Computed values

tetragonal ordered In₀.₂Ga₀.₈P₀.₂Sb₀.₈ in I4̄, #82 was studied in SCAN+rVV10 (remark: doubtful: the gap is so narrow that the bands may be inverted), where its m_e* equals 0.02 mₑ.

Within PBE0-1/3, litharge (lead(II) oxide) (-2% uniaxial deformation along [110]) is found to have a calculated direct gap E_g,dir of 4.404 eV. As measured, unstrained PbO (P4/nmm) has a smallest direct gap of 2.84 eV (300 K, optical absorption).

tetragonal ordered Mg₀.₅Cd₀.₂₅Zn₀.₂₅Se in I4̄2m, #121 was studied in PET-OMat-S (machine-learned potential) (remark: without LO-TO splitting), where its top zone-centre optical mode equals 280 cm-1.

Within TM, WAg12 in Im-3 is found to have an enthalpy of formation of 0.36 eV atom⁻¹.

Within rVV10, monoclinic TiSnS₂Se₂ in Cm, #8 is found to have a volume of 23.8 Å3/atom.

cubic TiRuAl₂ in F4̄3m, #216 (biaxially strained by +0.75% in the (111) plane) was studied in QSGW, where its calculated VBM–CBM gap equals 0.74 eV.

Within PBEsol, tetragonal HfRu₆Sn in P4/mmm, #123 is found to have an enthalpy of formation of 0.05 eV atom⁻¹.

Within PBEsol, monoclinic ordered Zn₀.₆Cd₀.₂Hg₀.₂Se₀.₂Te₀.₈ in Pm, #6 (uniaxial ε_[010] = +3%, ε_⊥ = 0) (remark: doubtful: the gap is so narrow that the bands may be crossed or inverted) is found to have a calculated VBM–CBM gap of 0.04 eV.

Within r2SCAN, monoclinic Bi₂ScS₄Cl in C2/m, #12 is found to have an enthalpy of formation of -1.12 eV atom⁻¹.

trigonal Sn₂As₂Te₅ in P3̄m1, #164 was studied in rev-vdW-DF2, where its enthalpy of formation equals -0.13 eV atom⁻¹.

monoclinic SnZrSe₂Te₂ in C2/m, #12 was studied in optB88-vdW, where its density of electronic states g(E) within roughly 0.2 eV on either side of the Fermi level equals 0.505 states/eV per atom.

trigonal CoAg₄Cu₃ in P3m1, #156 (biaxially strained by +0.75% in the (101̄0) plane) was studied in EAM (force field), where its strain-induced change in total energy equals 0.806 meV per atom and its mean biaxial stress (tension positive) equals 1.161 GPa.

Within PET-OMat-S (machine-learned potential), Mg3HgS3Se in Amm2 is found to have a volume of 24.9 Å3/atom.

Within G0W0+BSE, GaBr2 in C2/m (at 1.5 GPa) is found to have a 50th-percentile optical transition energy of 7.564 eV.

tetragonal K₂SeF₂Cl₄ in I4/mmm, #139 was studied in DD-RSH-CAM, where its calculated VBM–CBM gap equals 4.81 eV.

cubic Co₂AlSi in Fm3̄m, #225 (ferromagnetic (001) sheets with alternating magnetization) was studied in r2SCAN, where its density of electronic states g(E) within roughly 0.4 eV on either side of the Fermi level equals 0.361 states/eV per atom, its largest atomic spin magnetic moment equals 0.799 μ_B and its total energy with respect to the ferromagnetically initialised solution equals 57.18 meV per Co atom.